Calculated properties

At the PET-OMat-S+D3(BJ) (machine-learned potential) level, SnTiS4 [P-3m1, #164] shows a volume of 21 Å³ per atom.
According to DFT (PBEsol), ordered LiTa0.5Nb0.5O3 [R3, #146] has a calculated band gap of 3.5 eV.
According to DFT-LDA, ordered W0.5Mo0.5SeTe [P-6m2, #187] has an electron effective mass of 0.65 electron masses.
According to DFT (PBE), cubic scandium mononitride has a bulk modulus of 198 GPa. In the lab, it shows a bulk modulus of 221 GPa (powder, synchrotron XRD in a diamond anvil cell to 53.9 GPa).
At the DFT (PBEsol) level, PbAl2SnO6 [P4/mmm] (at 1.5 GPa) shows a calculated band gap of 0.0 eV.
At the PET-MAD-S 1.6 (machine-learned potential) level, CoFe4 [R-3m, #166] (-1.2% biaxial strain in the (0001) plane) shows a volume of 10 Å³ per atom.
According to DFT (PBEsol), RuPtS4 [Cmmm] (at 9 GPa) has a density of states within about 0.2 eV of the Fermi level of 0.827 states/eV per atom.
According to DFT (PBEsol), NiCoFe2B4 [Pm, #6] (+3% biaxial strain in the (010) plane, other dimensions held) has a mean distance to the nearest neighbour of 1.972 Å, a shortest distance from Co to its first shell of neighbours of 2.122 Å and a longest distance from Co to its first shell of neighbours of 2.194 Å.
According to DFT-LDA, klockmannite copper monoselenide [P63/mmc, #194] has a formation energy of -0.1 eV per atom. When it is measured, the formation enthalpy is -39.6 kJ/mol (at 298 K, by calorimetry).
At the r2SCAN meta-GGA level, ScGaN2 [R-3m] (remark: without LO-TO splitting) shows a highest zone-center phonon of 682 cm⁻¹.
According to DFT (PBEsol), C15 Ni2Hf has a volume of 13 Å³ per atom. Experimentally, it has a volume of 13.72 Å³/atom (diffraction).
According to DFT (PBE), ordered Pd2Ge0.5Si0.5 [Pmmn, #59] (at 2 GPa) has a volume of 15 Å³ per atom.
According to DFT (PBE), Sn2GeSe3 [P-3m1, #164] has a volume of 26 Å³ per atom.
At the HSE06@PBE level, ordered Si0.5Sn0.5 [P63mc, #186] (at 6 GPa) shows a calculated smallest direct gap of 1.193 eV.
According to DFT (PBEsol), TiTaW2 [P4/mmm] has a bulk modulus of 234 GPa.
According to DFT (PBEsol), ordered Al0.5In0.5ZrN2 [Cmmm, #65] has a density of states within about 0.2 eV of the Fermi level of 0.261 states/eV per atom.
According to DFT (PBE), LaTaO4 [P2/c] has a volume of 14 Å³ per atom. Experimentally, LaTaO4 (Cmc21) has a volume of 13.61 Å³/atom (diffraction).
According to r²SCAN+rVV10, ReWS2Se2 [P-6m2, #187] (+1.5% biaxial strain in the (0001) plane) has a volume of 19 Å³ per atom.
According to MS2, Pb2TiBeSr [P4/nmm, #129] (+1.5% biaxial strain in the (001) plane) (remark: doubtful) has a density of states within about 0.2 eV of the Fermi level of 0.510 states/eV per atom and a largest spin moment on one atom of 1.282 μB.
According to DFT (PBE), NbRuSr2O6 [P4/mmm, #123] (+2% uniaxial strain along [110]) has a lattice constant a of 4.054 Å, a lattice constant c of 7.955 Å, a density of 5.910 g/cm³, a mean distance to the nearest neighbour of 2.142 Å, a shortest distance from Sr to its first shell of neighbours of 2.717 Å and a longest distance from Sr to its first shell of neighbours of 2.969 Å.
According to PET-OMAD-S (machine-learned potential), AlGaO3 [R32, #155] (+1.5% biaxial strain in the (0001) plane, other dimensions held) has an energy relative to the unstrained cell of 7.123 meV/atom and a mean in-plane stress, positive in tension of 8.060 GPa.
According to DFT (PBEsol), NiCo2Se4 [Fd-3m] (-2% biaxial strain in the (001) plane) has a volume of 16 Å³ per atom.
According to revTPSS, PdFe3Li3O8 [R-3m, #166] (+1.6% biaxial strain in the (0001) plane, other dimensions held) has a largest spin moment on one atom of 4.035 μB.
According to DFT-LDA, TaWMo3P5 [P3m1] has a density of states within about 0.2 eV of the Fermi level of 0.390 states/eV per atom.